lithium chromium oxide (LiCrO₂) in P6₃mc | r2SCAN+rVV10 | formation energy: -2.44 eV atom⁻¹
BaCu₂O₂ (barium copper oxide) in C222, temperature: 300 | PET-MAD, anharmonic (SCPH), at 300 K (on a structure that the potential relaxed and DFT didn't) | equilibrium volume at 300 K (SCPH, MLIP): 19.53 Å³ per atom [lab value: BaCu2O2 (I41/amd): volume = 16.48 Å³/atom (diffraction)]
CsOTe₂Ti₂ in P4/mmm | r2SCAN meta-GGA | mass per unit volume: 5.37 g/cc | E_hull (compound itself excluded from the hull): -16 meV per atom | cohesive energy of the solid: 4.60 eV atom⁻¹ | electronic density of states at the Fermi level N(EF): 0.31 per eV per atom
BrCuS in P2₁/c | r2SCAN+D4 | mean atomic volume: 23.9 Å³ per atom
CaAu₂ intermetallic in Imma | r2SCAN meta-GGA | incompressibility: 76 GPa
LiTi₂O₄ (lithium titanium oxide) in Imma | r2SCAN+U | highest magnetic moment on any atom: 0.56 Bohr magnetons | volume magnetization μ0M: 0.00 T | energy gain of the FM state over the most stable alternative spin configuration: -9 meV per magnetic atom
CsTl₃F₄ (cesium thallium fluoride) in Pmc2₁ | G0W0 from r2SCAN (with r2SCAN's spin-orbit coupling added) | calculated G0W0+SOC direct band gap: 5.32 eV | lowest direct bandgap relative to the fundamental bandgap (one-shot GW with spin-orbit interaction): 0.25 eV
LiCo₂O₄ (lithium cobalt oxide) in P2/m | r2SCAN+U | mass per unit volume: 4.83 g/cc | E_hull (compound itself excluded from the hull): 49 meV per atom
AsBiPoS₂ in P2₁/c | HSE06 hybrid DFT | calculated energy band gap: 1.51 eV
Co₂AlSi₂ (cobalt aluminum silicide) in P3̄m1, NSP calculation | r2SCAN meta-GGA | mean atomic volume: 12.1 Å³ per atom
CuCrTe₂ (copper chromium telluride) in R3m | r2SCAN meta-GGA | mass per unit volume: 6.45 g/cc | cohesive energy of the solid: 3.29 eV atom⁻¹ | electronic density of states at the Fermi level N(EF): 0.251 per eV per atom
Sc₂OsB₂ (scandium osmium boride) in P4/mbm | DFT (PBE) | mean atomic volume: 12.8 Å³ per atom
TiMn₂Si₆ (titanium manganese silicide) in C222 | r2SCAN meta-GGA | rigidity modulus: 137.5 GPa | elastic modulus: 303 GPa
Cs₂KCrCl₆ (cesium potassium chromium chloride) in Fm3̄m | r2SCAN+U | mean atomic volume: 30.5 Å³ per atom
Rb2InAsCl6 in Fm-3m | HSE06 hybrid DFT | calculated Eg (direct): 0.22 eV
silver(II) sulfate (AgSO₄) in P1̄ | TASK | calculated offset of the lowest direct gap above the band gap from the TASK meta-GGA: 0.11 eV